Simulation summary

[DFT (PBEsol)] TiNbTa4 [F-43m]: DOS near E_F (about ±0.2 eV) = 1.597 states/eV per atom, shear modulus (VRH average) = 45.68 GPa, VRH Young's modulus = 126.3 GPa, elastic constant C11 = 234.7 GPa, elastic constant C12 = 150.6 GPa, elastic constant C44 = 48.24 GPa
[PET-OMAD-S (machine-learned potential)] Mg6GeO8 [Fm-3m, no. 225]: cell volume per atom = 10 Å^3/atom
[hybrid DFT (HSE06)] Hf2MoIn [P4/mmm, no. 123]: lowest zone-center optical phonon frequency (negative if imaginary) = 87.35 cm-1
[DFT (PBEsol)] LuMn2Ge2 [Fmmm, no. 69]: DOS near E_F (about ±0.4 eV) = 0.565 states/eV per atom, DOS spin polarization near E_F = -9.73 %, maximum local spin moment = 1.964 μB [experiment: LuMn2Ge2 (I4/mmm): ordered moment 2.32 μB (polycrystal, for Mn, 2 K, neutron powder diffraction)]
[BEEF-vdW] VZrCN [P4/nmm, no. 129], in the unit cell of VTiCN: DOS near E_F (about ±0.2 eV) = 0.442 states/eV per atom
[DFT (PBEsol)] CuAu-type copper indium sulfide (remark: without LO-TO splitting): top zone-centre optical mode = 304 cm-1 [experiment: CuInS2 (I-42d): highest zone-centre phonon 328 cm⁻¹ (infrared spectroscopy)]
[DFT (r2SCAN)] Cu2CdSnTe2S2 [Fmm2]: ω_max(Γ) of the simulation cell = 292.9 cm-1, ΔH_mix relative to Cu2CdSnTe4 (I-42m) and Cu2CdSnS4 (I-42m) = 46.89 meV/atom
[PET-OMat-S+D3(BJ) (machine-learned potential)] β-molybdenum disilicide [P6_222, no. 180], +2.4% (10-10) biaxial strain, out-of-plane dimension fixed: E_strain = 24.20 meV/atom, average of the two in-plane principal stresses (tension taken as positive) = 11.60 GPa
[GAM] Cd2SiTe4 [I-42m, no. 121]: computed direct band gap = 1.369 eV
[PET-MAD-S 1.6 (machine-learned potential)] Ga3AlPAs3 [Amm2, no. 38]: formation energy from the elements = -0.5 eV atom⁻¹
[DFT (r2SCAN)] WPt5 [P2/m]: DOS near E_F (about ±0.4 eV) = 0.832 states/eV per atom
[DFT (r2SCAN)] B2 cobalt monosilicide, biaxially strained by -0.75% in the (001) plane (remark: doubtful: the average over energy may be far from the value at the Fermi level itself, and can even change the other way): DOS near E_F (about ±0.2 eV) = 0.489 states/eV per atom, average Fermi velocity = 2.660 10⁵ m/s, DOS spin polarization near E_F = -64.97 %
[mTASK] BaSrCrTaO6 [F-43m], at 8 GPa (remark: not the ground state): maximum local spin moment = 3.000 μB
[PET-OMat-S (machine-learned potential)] KMnS2 [I-4m2, no. 119] (remark: not the ground state): lowest zone-center optical phonon frequency (negative if imaginary) = 95.55 cm-1
[HSE12s] W2P [I4/mcm], on the lattice of W2B: lowest zone-center optical phonon frequency (negative if imaginary) = 154.2 cm-1
[DFT (r2SCAN)] Hf2ZrN [Immm], on the lattice of Hf2TiN: average nearest-neighbor distance = 2.145 Å, mean Zr-site bond distance (CN = 2) = 2.044 Å
[HSE06+D3] Hf3TeSe2H3I3 [Cm]: computed band-gap energy = 2.3 eV
[hybrid DFT (HSE06)] Sn3SeTe2 [C2/m]: cell volume per atom = 30 Å^3/atom
[N12] AlB2P2As [Imm2, no. 44] (remark: doubtful): electron effective mass m* = 0.32 m0
[DFT (r2SCAN)] ZnTe [F-43m], +2.25% shear strain between [001] and [110]: E_strain = 1.518 meV/atom, shear stress σ_s = 0.757 GPa
[hybrid DFT (HSE06)] TiNiAs [P6_3/mmc, no. 194], in the unit cell of HfNiAs (remark: without LO-TO splitting): top zone-centre optical mode = 332 cm-1
[DFT (r2SCAN)] Cd4SeTe3 [R-3m]: D_calc = 7.057 g/cm3, average nearest-neighbor distance = 2.975 Å, cell length a = 4.222 Å, lattice constant c = 41.69 Å, mean Cd-site bond distance (CN = 6) = 2.994 Å
[BEEF-vdW] Ta2PdSi2 [Immm, no. 71]: computed band-gap energy = 0.0 eV
[DD-r²SCANH] CsRb2NbSe3Te [Cm, no. 8]: computed band-gap energy = 3.5 eV
[hybrid DFT (HSE06)] BaZrSb2O8 [P-3m1, no. 164]: lowest zone-center optical phonon frequency (negative if imaginary) = -67.76 cm-1
[HSE03+SOC] MgSc2Ir [P4/mmm, no. 123] (remark: doubtful): average Fermi velocity = 5.457 10⁵ m/s
[DFT (PBEsol)] InGaSTe2 [Cc, no. 9], -1.5% (001) biaxial strain, out-of-plane dimension fixed: E_strain = 2.779 meV/atom, average of the two in-plane principal stresses (tension taken as positive) = -1.043 GPa
[DFT (PBEsol)] MgCu2GeTeSe3 [Cm, no. 8]: lowest zone-center optical phonon frequency (negative if imaginary) = 47.87 cm-1
[optB86b-vdW] BaAu [P6_3/mmc, no. 194]: DOS near E_F (about ±0.2 eV) = 0.624 states/eV per atom, average Fermi velocity = 4.261 10⁵ m/s
[AM05] L12 CrPt3 [Pm-3m], +2.25% biaxial strain in the (110) plane: cell volume per atom = 15 Å^3/atom [experiment: unstrained CrPt3 (Pm-3m): volume 14.52 Å³/atom (diffraction)]
[DFT-LDA] ordered SnS0.4Te0.6 [Cm, no. 8]: lowest zone-center optical phonon frequency (negative if imaginary) = 31.35 cm-1
[r²SCAN+D3(BJ)] BaIn2O4 [Fd-3m]: computed direct band gap = 2.408 eV [experiment: BaIn2O4 (monoclinic, P21/c): band gap 2.8 eV (powder, diffuse reflectance)]